Computed values

Formula; Space group; System; Functional; Remark; Result; experiment
HfZrS₄; P-3m1; neutral zirconium vacancy, 36 atoms per supercell; HSE06@PBE; -; "calculated widest band gap in the vicinity of the Fermi level 1.542 eV; calculated occupied-unoccupied gap 1.542 eV"; -
Ba₂ZrTiO₆; Fm-3m; -; vdW-DF2; -; "calculated widest band gap in the vicinity of the Fermi level 2.370 eV; calculated occupied-unoccupied gap 2.370 eV"; Ba2ZrTiO6 (alloy, Pm-3m): band gap 3.3 eV (diffuse reflectance)
willemite-II silicon nitride; -; neutral nitrogen interstitial, 28 atoms per supercell; B3LYP; doubtful; calculated widest band gap in the vicinity of the Fermi level 2.469 eV; undoped Si3N4 (amorphous): band gap 5.0 eV (298 K)
Ba2AlSbO6; P4/mmm; -; HSE06; -; "calculated widest band gap in the vicinity of the Fermi level 1.532 eV; calculated occupied-unoccupied gap 1.532 eV"; -
CuZn₂InSe₄; I-42m; neutral indium vacancy, 32 atoms per supercell; PW91; -; "calculated widest band gap in the vicinity of the Fermi level 0.546 eV; calculated occupied-unoccupied gap 0.000 eV"; -
LiScS2; R-3m; Sb substituting for S, 1 in 14; PBE0; doubtful: the moment doesn't fit the electron count, so bands are partly filled on this k-mesh; "calculated widest band gap in the vicinity of the Fermi level 0.785 eV; calculated occupied-unoccupied gap 0.000 eV; M_tot per cell 0.750 μ_B; largest on-site spin moment 0.248 μ_B"; -
ZrSSe; P3m1; neutral sulfur-on-selenium antisite, 27 atoms per supercell; PBE+D3(BJ); -; "calculated widest band gap in the vicinity of the Fermi level 0.463 eV; calculated occupied-unoccupied gap 0.463 eV"; undoped ZrSSe (alloy, P-3m1): band gap 1.32 eV (optical absorption)
cubic cadmium telluride; -; -; RPBE; -; "calculated widest band gap in the vicinity of the Fermi level 1.008 eV; calculated occupied-unoccupied gap 1.008 eV"; band gap 1.5 eV (bulk)
SnSi₅; Fmm2; -; r2SCAN; -; "calculated widest band gap in the vicinity of the Fermi level 0.294 eV; calculated occupied-unoccupied gap 0.294 eV"; -
GeSi₂N₄; Pm; -; PBE; -; "calculated widest band gap in the vicinity of the Fermi level 3.922 eV; calculated occupied-unoccupied gap 3.922 eV"; -
Sn₂S₃Se; -; sheet; r2SCAN; -; "calculated widest band gap in the vicinity of the Fermi level 1.284 eV; calculated occupied-unoccupied gap 1.284 eV"; -
KMgScN₂; P-4m2; substitutional bismuth impurity at the magnesium site, substituted fraction x = 1/8; LDA; -; "calculated widest band gap in the vicinity of the Fermi level 0.967 eV; calculated occupied-unoccupied gap 0.000 eV"; -